SrH₂ in Fm3̄m, #225, neutral Sr vacancy defect, supercell of 24 atoms by r2SCAN meta-GGA -> calculated largest eigenvalue gap in the neighborhood of the Fermi level 1.636 eV, calculated occupied-unoccupied gap 0.000 eV
Ta3WMo2 in Amm2, Ag substituting for Mo (14-fold site), 25% Ag by DFT (PBE) -> mean density of states in a window of roughly ±0.4 eV centred on E_F 0.797 states/eV per atom
CdBiS₂Cl(001) slab in Pnma, #62, 12.5-Å-thick slab by HSE06@PBE -> ionization potential 5.70 eV
ordered Ga₀.₅Al₁.₅BN₃ in Cm, #8 by DFT (PBE) -> unit cell dimension a 11.08 Å, b-axis length 2.926 Å, unit-cell parameter c 7.536 Å
Al₂NP(112̄0) slab in R3m, #160, 5.2-Å-thick slab by PET-OMat-S (machine-learned potential) -> specific surface energy 0.76 J m⁻²
TiMoN₂ in P3̄m1, #164, neutral Ti on the Mo site, supercell of 36 atoms by DFT (PBEsol) -> mean density of states in a window of roughly ±0.4 eV centred on E_F 0.400 states/eV per atom
ordered CdSe₀.₅Te₀.₅(112̄0) slab in R3m, #160, 9.1-Å-thick slab by HSE06@PBE -> electron affinity 4.03 eV
ZrTe₅ in Cmcm, #63, nanosheet, 2L by vdW-DF-cx -> work function φ 4.51 eV
ScTi₂Ru₃ in P3̄m1, #164 by DFT (PBEsol) -> mean density of states in a window of roughly ±0.4 eV centred on E_F 0.379 states/eV per atom, ħω_p (directional average) 5.455 eV, intraband plasma frequency ω_p (E ∥ ab) 5.397 eV, Drude ħω_p (c-axis component) 5.570 eV, direction-averaged resistivity scaling figure of merit (ρ_0λ) 12.38 10⁻¹⁶ Ω m², ρλ perpendicular to the c-axis 12.59 10⁻¹⁶ Ω m²
ordered Mg₀.₅Zn₀.₅O in R3̄m, #166, F-for-O substitution, 1 of 14 replaced by optB86b-vdW -> calculated largest eigenvalue gap in the neighborhood of the Fermi level 2.107 eV, calculated occupied-unoccupied gap 0.000 eV [observed: Mg0.5Zn0.5O (alloy): band gap = 4.5 eV (film)]
TiCl₃, nanosheet by HSE06 hybrid DFT (remark: doubtful) -> calculated largest eigenvalue gap in the neighborhood of the Fermi level 2.567 eV
Bi₃SbTe₆ in Cm, #8, nanosheet, layer number N = 1 by PBE+D3(BJ) -> electron affinity 4.26 eV
Nb2N3 in P-3m1 by DFT (PBEsol) -> mean density of states in a window of roughly ±0.2 eV centred on E_F 0.359 states/eV per atom
ScGa₂AlO₆ in R3, #146, Cd-for-Ga substitution (site 2 of 2), 1 of 8 replaced by vdW-DF-cx (remark: doubtful: it includes the strain energy of another functional's geometry) -> energy of substitution 4.07 eV
WNbS₂Se₂ in P6̄m2, #187, neutral Se vacancy defect, supercell of 24 atoms by PBE+D3(BJ) -> average displacement of first-nearest-neighbor atoms away from the defect site 0.121 Å, largest displacement magnitude among host-lattice atoms 0.169 Å
ordered Hf₀.₅Zr₀.₅(112̄0) slab in P6̄m2, #187, 6.3-Å-thick slab by DFT (PBEsol) -> specific surface energy 1.94 J m⁻²
ordered W₀.₅Mo₀.₅SeS in P3m1, #156, Br-for-S substitution (site 2 of 4), 1 of 12 replaced by rVV10 (remark: doubtful) -> calculated largest eigenvalue gap in the neighborhood of the Fermi level 0.366 eV [observed: W0.5Mo0.5SeS (alloy, P63/mmc): optical gap = 1.74 eV (nanostructure, UV-Vis absorbance)]
SnZnSSe in P3m1, #156 by HSE06@PBE -> calculated band gap 1.82 eV
LaCuAl₃(100) slab in I4mm, #107, 8.6-Å-thick slab by PBE+D3(BJ) -> mean density of states in a window of roughly ±0.2 eV centred on E_F 0.596 states/eV per atom
ordered CaMg₀.₅Cd₀.₅Si₂O₆ in C2, #5 by HSE06@PBE -> calculated band gap 6.18 eV
MoSi2-type Hf2Cu in I4/mmm, (100) surface, 7.8 Å film by DFT (PBEsol) -> work function φ 3.57 eV
rock-salt BaSe by r²SCAN+D3(BJ) -> cell volume per atom 36.3 Å3/atom [observed: volume = 35.94 Å³/atom (diffraction)]
rhombohedral NaNbO₃ in R3c, #161 by HSE06@PBE -> calculated largest eigenvalue gap in the neighborhood of the Fermi level 4.641 eV, calculated occupied-unoccupied gap 4.641 eV [observed: NaNbO3 (Pbcm): band gap = 3.4 eV (approximate typical value)]
β-GaSe in P6₃/mmc, #194 by PBE+D3(BJ) -> calculated band gap 0.87 eV [observed: band gap = 2.0 eV]